DFT results

| Formula | Space group | System | Method | Result | experiment |
|---|---|---|---|---|---|
| Ag1 Al4 Ni1 Rh2 | Amm2 | at 10 GPa | DFT (r2SCAN) | lattice parameter a 4.197 Å; length of lattice vector b 5.797 Å; c lattice constant 8.475 Å; ρ 7.736 g/cm3; mean NN distance 2.511 Å; mean distance d_avg of the 14 nearest atoms from the Ag site 2.747 Å | - |
| C₈H₂₀AuF₆N₄P | C2/m | at 3 GPa | HSE06+D3 | lattice parameter a 11.95 Å; length of lattice vector b 6.635 Å; c lattice constant 8.234 Å; ρ 2.642 g/cm3; mean NN distance 1.217 Å; shortest Au nearest-neighbour distance 2.040 Å | C8H20AuF6N4P (C2/m): a = 12.255, b = 7.216, c = 8.599 Å (single crystal, 90 K, single-crystal X-ray diffraction, on the paper's own axes) |
| Heusler MnCo₂Si | Fm3̄m | - | DFT (PBEsol) | lattice parameter a 5.560 Å; ρ 7.764 g/cm3; mean NN distance 2.407 Å; shortest Mn nearest-neighbour distance 2.407 Å; maximum first-shell bond length around manganese 2.407 Å | a = 5.654 Å (bulk) |
| Ag1 Sc1 Se2 | P3m1 | - | hybrid DFT (HSE06) | lattice parameter a 3.955 Å; c lattice constant 7.082 Å; ρ 5.380 g/cm3; mean NN distance 2.641 Å; shortest Ag nearest-neighbor distance 2.560 Å | Ag1 Sc1 Se2 (orthorhombic, AgErSe2 type, P212121): density 5.33 g/cm³ (X-ray density) |